Within r2SCAN, tetragonal Pb2TiSrO6 (#99) is found to have a V/N of 14.2 A^3/atom. PdAu2In6 (C2/c) was studied in PET-OMat-S (machine-learned potential), where its V/N equals 24.0 A^3/atom. Within r2SCAN, orthorhombic HgCuAgGeSe4 (#40) is found to have a V/N of 25.1 A^3/atom. Within PBEsol, TaV5 (P-3m1) is found to have a V/N of 13.9 A^3/atom. InAl5NAs5 (P3m1) was studied in PBEsol, where its V/N equals 21.6 A^3/atom. monoclinic Pt2TiS2Se4 (#8) was studied in LDA, where its V/N equals 19.4 A^3/atom. BeHg2SeTe2 (Imm2) was studied in HSE06, where its V/N equals 28.3 A^3/atom. monoclinic RuMoTa4C2N4 (#8) was studied in r2SCAN, where its V/N equals 11.5 A^3/atom. cubic GeTe (under 2 GPa) was studied in PET-OMat-S (machine-learned potential), where its V/N equals 26.0 A^3/atom. Experiment gives GeTe (Fm-3m) at ambient pressure a volume of 26.81 Å³/atom (diffraction). trigonal Ga2NiRh3 (#164) (-2% uniaxial deformation along [1-100]) was studied in PBEsol, where its V/N equals 12.9 A^3/atom. tetragonal Ag2LaGeSb (#129) was studied in r2SCAN, where its V/N equals 23.3 A^3/atom. Within PET-MAD-S 1.6 (machine-learned potential), rhombohedral Na5H4F (#166) (-0.5% (0001) biaxial strain) is found to have a V/N of 13.1 A^3/atom. tetragonal AlMn (#123) (-0.75% uniaxial deformation along [001]) was studied in LDA, where its V/N equals 12.2 A^3/atom. Within vdW-DF2, RbNaMoF6 (P312) is found to have a V/N of 19.1 A^3/atom. tetragonal V3Se (#121) (+3% uniaxial deformation along [001]) was studied in PET-MAD-S 1.6 (machine-learned potential), where its V/N equals 13.7 A^3/atom. Cu3GeTe2 (P63/mmc) was studied in r2SCAN+rVV10, where its V/N equals 19.8 A^3/atom. Ba6Se4S (C2/m) (+2% biaxial strain in the (100) plane) was studied in PBEsol, where its V/N equals 38.4 A^3/atom. Within r2SCAN+D3(BJ), trigonal Sc3TeS2 (#164) is found to have a V/N of 22.3 A^3/atom. Within PBEsol, CdZn4S2Se3 (Imm2) is found to have a V/N of 22.1 A^3/atom. monoclinic GaInRb2As2O (#8) was studied in HSE06, where its V/N equals 26.4 A^3/atom. Within SevenNet-0 (machine-learned potential), cubic VKCl6 (#216) (+2% uniaxial deformation along [111]) is found to have a V/N of 31.0 A^3/atom. C5H10N10O2 (P-1) (at 0.5 GPa) was studied in rVV10 (remark: doubtful: the cell isn't fully relaxed), where its V/N equals 9.8 A^3/atom. In the lab, C5H10N10O2 (P-1) at ambient pressure shows a volume of 10.41 Å³/atom (100 K, diffraction). hexagonal Ti (#191) was studied in PET-OMat-S (machine-learned potential), where its V/N equals 17.1 A^3/atom. Measurements on Ti (P63/mmc) find a volume of 17.64 Å³/atom (diffraction). Within PBEsol, monoclinic ordered Ga0.2Al0.8P0.4Sb0.5As0.1 (#5) (+2% (001) biaxial strain) is found to have a V/N of 25.2 A^3/atom.